DFT results

Zr2Mo2C3 (C2/m), (001) surface
functional: r²SCAN
work function: 4.00 eV

Sr₂PtAs₂ (No. 71)
functional: r²SCAN
net moment: 0.00 μB/atom

MgCdSe2 (I-42d)
functional: r²SCAN+rVV10
bulk modulus: 52 GPa

Li₅Ca₃Zn₂ (No. 127)
functional: isotropic Eliashberg theory in r²SCAN
superconducting temperature by isotropic Eliashberg theory in r2SCAN, with any correction for spin-orbit coupling: 0.2 K

Gd₅Y₃O₁₂ (No. 24)
functional: r²SCAN
remark: without scattering by spins
lattice thermal conductivity along a at 300 K by the Boltzmann equation in r2SCAN: 9.87 W/(m K)
lattice thermal conductivity along b at 300 K by the Boltzmann equation in r2SCAN: 9.88 W/(m K)
lattice thermal conductivity along c at 300 K by the Boltzmann equation in r2SCAN: 9.54 W/(m K)
mean lattice thermal conductivity with one isotope of each element at 300 K by the Boltzmann equation in r2SCAN: 9.82 W/(m K)
lattice thermal conductivity in its best direction at 300 K by the Boltzmann equation in r2SCAN: 9.88 W/(m K)

Ta₂Co₆B (No. 225)
functional: r²SCAN
bulk modulus: 241 GPa

BaTeS₃ (No. 62)
functional: perturbation theory (r²SCAN)
electronic permittivity, as AMSET was given it: 5.9

V₆AlGe (No. 123)
functional: r²SCAN
largest atomic moment: 1.69 μB
magnetisation: 0.00 T
size of the spin polarisation at Fermi level: 0.00 %

LHO pyrochlore
functional: HSE06
calculated least direct gap: 5.95 eV
density: 7.96 g/cm³
energy above competing phases: -66 meV/atom
measured: density 7.84 g/cm³ (pyrochlore)

Sr₂Ge₃O₈ (No. 12)
functional: r²SCAN0
energy of formation: -2.33 eV/atom

(10-14) calcite-type scandium orthoborate surface (No. 167)
functional: r²SCAN
ionization energy: 7.10 eV

AgHg₂AlSe₄ (No. 121)
functional: AMSET without the carriers' screening of phonons (r²SCAN's bands fitted to HSE06's, with spin-orbit coupling)
share of polar phonons in the pure crystal's scattering of electrons at 600 K: 96 %
ratio of the best axis's peak power factor with electrons at 600 K by AMSET to the worst axis's at that doping: 1.1
peak power factor with electrons at 600 K by AMSET along the best axis: 3.1 μW/(cm K²)
conductivity with 10¹⁹ electrons per cm³ at 600 K by AMSET: 187 S/cm
mobility with 10¹⁹ electrons per cm³ at 600 K by AMSET: 117 cm²/(V s)

LaAuO₃ (No. 57)
functional: HSE06
calculated band gap: 3.51 eV

NaNdO₂ (No. 141)
functional: r²SCAN
density: 5.37 g/cm³
energy above competing phases: -97 meV/atom

La₇Pb₃O₂ (No. 65)
functional: r²SCAN+rVV10
energy of formation: -1.50 eV/atom

malayaite (CaSnSiO₅)
functional: r²SCANh
volume: 12.2 Å³/atom
measured: volume 12.16 Å³/atom (diffraction)

Ca₂MnTaO₆ (No. 11)
functional: HSE06
calculated band gap: 2.46 eV

(011) Fe₁₃Pt₃ surface (No. 38)
functional: r²SCAN
surface energy: 2.28 J/m2

K2Pd2Sn (P-3m1)
functional: r²SCAN+rVV10
bulk modulus: 16 GPa

SrMnO₂Br (No. 63)
functional: r²SCAN+U
bulk modulus: 49 GPa

GaMo4Te4Se4 (F-43m)
functional: r²SCAN
remark: the magnetic order is undecided
net moment: 0.08 μB/atom

Mg₂NbN₃ (No. 14)
functional: r²SCAN
density: 4.83 g/cm³
energy above competing phases: 12 meV/atom
cohesive energy: 5.27 eV/atom

CuAsO₄ (No. 15)
functional: DD-r²SCANH with spin-orbit coupling
calculated band gap: 3.21 eV

KPrTe₂ (No. 166)
functional: r²SCAN+rVV10
density: 4.83 g/cm³
energy above competing phases: -127 meV/atom